{"compound": "ordered GeSe0.5Te0.5", "space_group": "Cm", "system": "(010)-plane biaxial strain: -1%", "method": "r²SCAN", "mean electron mass [m_e]": 0.22}
{"compound": "YLa3O6", "space_group": "R-3", "method": "vdW-DF-cx", "remark": "doubtful: it includes the strain energy of another functional's geometry", "energy of formation [eV/atom]": -3.64}
{"compound": "CrWSe4", "space_group": "P-6m2", "method": "rev-vdW-DF2", "volume [Å³/atom]": 19.7}
{"compound": "Co8NbTaTi2", "space_group": "R3m", "method": "PBE", "density of states within about 0.4 eV of the Fermi level [states/eV per atom]": 1.473}
{"compound": "HgCd2Br3I3", "space_group": "I-4m2", "system": "under an applied pressure of 1 GPa", "method": "PBE+D3(BJ)", "volume [Å³/atom]": 31.8}
{"compound": "Sn4CuAg11", "space_group": "Pmm2", "system": "(001)-plane biaxial strain: +2.4%", "method": "PBE", "remark": "doubtful: the k-mesh, or the interpolation on it, may be too coarse", "density of states within about 0.4 eV of the Fermi level [states/eV per atom]": 0.259}
{"compound": "ReW2TaS8", "space_group": "P2/m", "method": "r2SCAN+D3(BJ)", "volume [Å³/atom]": 18.2}
{"compound": "MnHf2Ta3Sb2", "space_group": "Pm", "method": "PBE", "net moment [μB/atom]": 0.12}
{"compound": "rhodium ditelluride", "space_group": "Pnnm", "method": "PBEsol", "energy of formation [eV/atom]": -0.41}
{"compound": "Mg6SeTe5", "space_group": "Cm", "method": "PBE+D3", "hole mass (harmonic mean over directions) [m_e]": 0.443}
{"compound": "MoNbTiSi6", "space_group": "P2", "method": "PET-MAD-S 1.6 (machine-learned potential)", "volume [Å³/atom]": 13.8}
{"compound": "ordered In0.5Ga0.5N", "space_group": "P3m1", "method": "GFN1-xTB (tight binding)", "lowest optical phonon at the zone centre (negative if imaginary) [cm⁻¹]": 78.79}
{"compound": "Ir3Ga", "space_group": "Pm-3m", "method": "AM05", "lowest optical phonon at the zone centre (negative if imaginary) [cm⁻¹]": 87.39}
{"compound": "ordered Ti0.5Zr0.5C", "space_group": "P4/nmm", "method": "SevenNet-l3i5 (machine-learned potential)", "volume [Å³/atom]": 11.7}
{"compound": "Fe3SeO6", "space_group": "R3", "method": "r²SCAN", "energy of formation [eV/atom]": -1.19}
{"compound": "NbTaK2O6", "space_group": "P4/mmm", "system": "+3% shear deformation between [110] and [001]", "method": "PBEsol", "remark": "doubtful", "mean electron mass [m_e]": 0.40}
{"compound": "Bi2PbTe4", "space_group": "I-4m2", "method": "PET-OMat-S (machine-learned potential)", "volume [Å³/atom]": 37.2}
{"compound": "ordered Mg0.25Zn0.75O", "space_group": "Pmm2", "system": "-1.6% uniaxial deformation along [100]", "method": "PBE", "remark": "doubtful", "hole mass (harmonic mean over directions) [m_e]": 0.609}
{"compound": "PtW3", "space_group": "Pm-3m", "method": "LAK", "density of states within about 0.2 eV of the Fermi level [states/eV per atom]": 0.647, "mean Fermi velocity [10⁵ m/s]": 6.599}
{"compound": "Ga2PAs", "space_group": "P3m1", "method": "HSE06@PBE", "computed smallest direct gap [eV]": 1.525, "observed": "GaP0.5As0.5 (alloy, F-43m): smallest direct gap 2.04 eV (polycrystal, 1e+17 carriers per cm³, 300 K, electroreflectance)"}
{"compound": "Hf2PbBaO6", "space_group": "P4/mmm", "method": "SevenNet-l3i5 (machine-learned potential)", "elastic constant C44 [GPa]": 73.07, "Poisson's ratio (Hill average)": 0.269, "longitudinal speed of sound in a polycrystal [km/s]": 5.522, "transverse speed of sound in a polycrystal [km/s]": 3.103, "elastic Debye temperature [K]": 420.5}
{"compound": "GaAlO3", "space_group": "Pm-3m", "method": "LDA", "volume [Å³/atom]": 9.3}
{"compound": "BaSrHf2O6", "space_group": "Amm2", "method": "HSE06", "computed smallest direct gap [eV]": 4.630}
{"compound": "ZrTiO4", "space_group": "Cmmm", "method": "mBJ", "computed smallest direct gap [eV]": 3.146, "observed": "ZrTiO4 (alloy, Pbcn): band gap 3.65 eV (diffuse reflectance at room temperature)"}